First-principles data

Within AM05, a (100) slab of SrPd₂Si₂ in I4/mmm (6.4 Å film) (remark: doubtful: it includes the strain energy of another functional's geometry) is found to have a surface energy of 1.2 J/m2.
Within r2SCAN+D3(BJ), Br replacing Si (Br_Si) in Ca₃SiO in Imma (1 in 6) is found to have a theoretical widest gap near the Fermi level of 0.630 eV and a theoretical gap between filled and empty levels of 0.000 eV. In the lab, undoped Ca3SiO (Imma) shows a band gap of 0.87 eV (powder, diffuse reflectance).
Within PBEsol+U, Fe substituting for Pb (site 2 of 2) in PtNiPb2O6 in R3 (1 in 6) (remark: not the ground state) is found to have a density of states within about 0.4 eV of the Fermi level of 0.229 states/eV per atom, a spin polarisation near the Fermi level of -6.90 %, a net spin moment of the cell of 10.42 μB and a largest spin moment on one atom of 4.288 μB.
A neutral Sc vacancy (V_Sc) in Sc₂Ag₃ in I4/mmm (25-atom cell) was studied in r2SCAN, where its density of states within about 0.4 eV of the Fermi level equals 0.633 states/eV per atom.
Neutral antisite Sr on the Cs sublattice (Sr_Cs) in Cs₂SrMgBi₂ in P4̄m2 (24-atom cell) was studied in HSE06 (remark: doubtful), where its theoretical widest gap near the Fermi level equals 0.731 eV, its net spin moment of the cell equals 0.000 μB and its largest spin moment on one atom equals 0.000 μB.
Within LDA, Rb₂LiCrI₆ in P3̄m1 is found to have an energy of formation of -1.4 eV/atom.
Within r2SCAN, a (100) film of Rb2PBr5 (about 12 Å thick (on the ordered crystal's own axes)) is found to have an ionization energy of 5.9 eV.
Within HSE06+D3(BJ), Cl replacing S (Cl_S) (site 2 of 7) in Pt₃SnSeS₇ in P1 (1 in 28) is found to have a theoretical widest gap near the Fermi level of 1.233 eV and a theoretical gap between filled and empty levels of 0.000 eV.
Neutral antisite Sc on the Hf sublattice (Sc_Hf) (next to 12 Al, 3 Hf and 1 Sc) in ScHf₃Al₈ in P3m1 (36-atom cell, from the pure elements) was studied in r2SCAN+SOC (remark: doubtful: it includes the strain energy of another functional's geometry), where its defect formation energy equals 0.1 eV.
The (100) surface of MgCd2Hg2S5 in Imm2 (6.2 Å film) was studied in r2SCAN, where its theoretical band gap equals 1.4 eV.
Within PET-MAD-S 1.6 (machine-learned potential), a (101) slab of Ti₅RhSb₂ in I4/mcm (4.6 Å film) is found to have a surface energy of 1.5 J/m2.
Ba₆Pt₂Au in P3̄1m was studied in SG4, where its density of states within about 0.4 eV of the Fermi level equals 0.671 states/eV per atom.
A neutral vanadium vacancy (Vac_V) (next to 13 V and 1 Zn) in V₇Zn in R3̄m (32-atom cell, Zn-rich) was studied in r2SCAN, where its defect formation energy equals 3.0 eV.
Within PBEsol, As replacing Ge (As_Ge) in HfRh₆Ge₃P in P6̄m2 (1 in 9) is found to have a substitution energy of 0.2 eV.
A (001) slab of Mg₆Ga₅Al in Immm (19.2 Å film) was studied in SCAN+rVV10, where its work function equals 3.9 eV.
Within r2SCAN+rVV10, Cd replacing In (Cd_In) (site 2 of 2) in Ti₂In₅ in P4/mbm (1 in 20) is found to have a density of states within about 0.4 eV of the Fermi level of 0.645 states/eV per atom.
Within r2SCAN, Al replacing Zn (Al_Zn) (site 2 of 2) in MgHgZn₂Te₄ in R3m (1 in 8) is found to have a lattice constant a of 4.491 Å, a lattice constant c of 43.93 Å, a mean distance from the doped site to its 4 nearest neighbours of 2.701 Å and a change in volume per atom of 1.445 %.
Within TM, a (110)-cut slab of CaScAu₄ (about 10 Å thick) is found to have a density of states within about 0.2 eV of the Fermi level of 0.559 states/eV per atom.
Within PBEsol, Ta2Mn3Si in P63/mmc is found to have a lowest optical phonon at the zone centre (negative if imaginary) of 83.77 cm⁻¹.
Within r2SCAN, Y₂OsNiSi₄ in Pm is found to have a density of states within about 0.4 eV of the Fermi level of 0.435 states/eV per atom.
A (101̄0) slab of Au₃Bi₅Sb in P31m (17.6 Å film) was studied in HSE06, where its work function equals 4.1 eV.
Within TM, a (001) film of Cu2Al (about 8 Å thick ({0001} on the underlying hexagonal axes)) is found to have a work function of 4.8 eV.
BaIr2Ga3 in Cmcm was studied in LAK, where its density of states within about 0.4 eV of the Fermi level equals 0.396 states/eV per atom.
Within r2SCAN, a (010) slab of MnFe₃Co₂ in Cmmm (11.9 Å film) is found to have a work function of 4.8 eV.
Within PBEsol, Al replacing Ga (Al_Ga) in CuGaGe in F4̄3m (1 in 8) is found to have a density of states within about 0.4 eV of the Fermi level of 0.334 states/eV per atom.
Within LDA, the (001) surface of IrPTe in Pbca (6.1 Å film) (remark: doubtful: it includes the strain energy of another functional's geometry) is found to have a surface energy of 1.0 J/m2.
Al₄InGaP₄As₂ in Cm was studied in PBEsol, where its volume equals 22 Å³/atom.
A (010) slab of Sc₂Fe₂CSn₂ in C2/m (5.1 Å film) was studied in r2SCAN, where its surface energy equals 1.5 J/m2.
Within HSE06, Ir substituting for Zn in ZnTa2O6 in P42/mnm (1 in 4) (remark: doubtful) is found to have a substitution energy of 4.1 eV.
Within r2SCAN, a neutral O interstitial in Ba2TiNbO6 in P4/mmm (30-atom cell) is found to have a density of states within about 0.4 eV of the Fermi level of 0.131 states/eV per atom.
A (101̄0) slab of Ta₂PdAl₃ in P6₃/mmc (13.4 Å film) was studied in PET-OMAD-S (machine-learned potential), where its surface energy equals 2.2 J/m2.
Ga replacing Cu (Ga_Cu) in FePt₆Cu in P4/mmm (1 in 4) was studied in SOGGA (remark: doubtful), where its net spin moment of the cell equals 16.37 μB.